{"formula": "CoPd", "sg": "P-6m2, #187", "case": "+1.5% uniaxial strain along [0001]", "xc": "PBE", "N(E) within ~0.2 eV of EF [states/eV per atom]": 1.072, "mean carrier speed at the Fermi energy [10⁵ m/s]": 3.272, "spin polarization near the Fermi level [%]": -74.33, "maximum site-projected spin moment [μ_B]": 2.050, "E_strained − E_unstrained [meV per atom]": 2.667, "uniaxial stress σ (positive in tension) [GPa]": 4.103, "measured": "unstrained CoPd (alloy, Fm-3m): ordered moment = 2 μB (for Co, neutron diffuse scattering)"}
{"formula": "GaBNAs", "sg": "P-6m2, #187", "case": "at 1 GPa", "xc": "r²SCAN+D3(BJ)", "dilatation ΔV/V [%]": -4.605}
{"formula": "cubic strontium stannate", "sg": "Pm-3m, #221", "xc": "PBE", "unit-cell parameter a [Å]": 4.112, "ρ [g cm⁻³]": 6.074, "mean nearest-neighbour distance [Å]": 2.226, "shortest distance between tin and a neighbouring atom [Å]": 2.056, "measured": "SrSnO3 (perovskite, Pnma): density = 6.434 g/cm³ (from unit-cell volume)"}
{"formula": "Hf4Ti4Si5", "sg": "Cmmm, #65", "case": "+3% biaxial strain in the (001) plane", "xc": "PBE", "unit-cell parameter a [Å]": 8.337, "b-axis length [Å]": 9.036, "c lattice constant [Å]": 6.548, "ρ [g cm⁻³]": 7.040, "mean nearest-neighbour distance [Å]": 2.646, "shortest center-to-vertex distance in the Hf coordination polyhedron [Å]": 2.689}